Calculated properties

Compound & Symmetry & Theory & Atomic volume [A^3/atom] & experiment \\
\hline
monoclinic Th$_{2}$Tc$_{3}$Fe & C2/m, #12 & r2SCAN & 19.0 & - \\
hexagonal SrBe$_{3}$O$_{4}$ & P$\bar{6}$2c, #190 & r2SCAN & 10.2 & volume = 10.21 Å³/atom (diffraction) \\